First-principles data

crystal, space group, case, observed, theory, remark, result
Cs2AuAs, Cmcm, -, -, r²SCAN+D3(BJ), -, volume per atom 36 Å3/atom
Sr2IrPt3Al4, P-4m2, -, -, DFT (PBEsol), -, lowest Γ-point phonon frequency excluding acoustic modes (imaginary reported as negative) 57.52 1/cm
CdPb3Se4, "I-42m, #121", -, -, optB88-vdW, -, volume per atom 38 Å3/atom
monoclinic CaGe2O5, -, -, -, HSE06 hybrid DFT, -, calculated lowest direct band-gap energy E_dir 4.661 eV
In4P3Bi, "I-42m, #121", -, -, DFT (PBEsol), -, stiffness matrix element C44 34.23 GPa; VRH Poisson's ratio 0.300; isotropic aggregate VP 4.017 km s⁻¹; polycrystalline transverse sound velocity 2.147 km s⁻¹; Debye temperature from elastic wave velocities 235.0 K
Zn3HgSe4, "Pmm2, #25", -, -, Stillinger-Weber (force field), without LO-TO splitting, maximum zone-center phonon frequency (no LO-TO splitting) 329 1/cm
Sc3YSe3S3, "R3, #146", -, -, DFT (PBEsol), -, effective mass of electrons 1.10 m_e
RhSn4, "P3121, #152", under 1.5 GPa, -, HISS, -, average DOS within approximately ±0.4 eV of the Fermi level 0.227 states/eV per atom
vanadium monoselenide, "P63/mmc, #194", (10-10) in-plane biaxial strain of +1.2%, -, DFT (PBEsol), not the ground state, net spin moment 1.0 μB per atom
nickel germanide, "F-43m, #216", -, NiGe (Pnma): volume 13.40 Å³/atom (diffraction), MACE-MPA-0 (machine-learned potential), -, volume per atom 19 Å3/atom
Nb2SSeTe2, P3m1, -, -, r²SCAN+D3(BJ), -, calculated density 6.410 g cm⁻³; average nearest-neighbour interatomic distance 2.618 angstrom; a-axis lattice constant 3.549 angstrom; c lattice constant 13.11 angstrom; mean bond length between the Nb site and its 6 nearest neighbours 2.666 angstrom
Cu3PO4, P-3m1, -, -, r²SCAN+D3(BJ), -, calculated bandgap energy 0.6 eV
TiCo7, "Fm-3m, #225", "-2.25% biaxial strain in (001), no Poisson relaxation", -, r2SCAN meta-GGA, doubtful, average DOS within approximately ±0.2 eV of the Fermi level 0.681 states/eV per atom; spin polarization around the Fermi energy -73.88 %; largest single-site spin moment (m_max) 2.066 μ_B
NaLiCuF6, "P-31c, #163", -, -, SevenNet-l3i5 (machine-learned potential), -, volume per atom 12 Å3/atom
MgZrCd, "P4/nmm, #129", -, -, rSCAN, -, average DOS within approximately ±0.2 eV of the Fermi level 0.555 states/eV per atom
WSTe, "P2/m, #10", -, -, r²SCAN+rVV10, -, bulk elastic modulus 46 GPa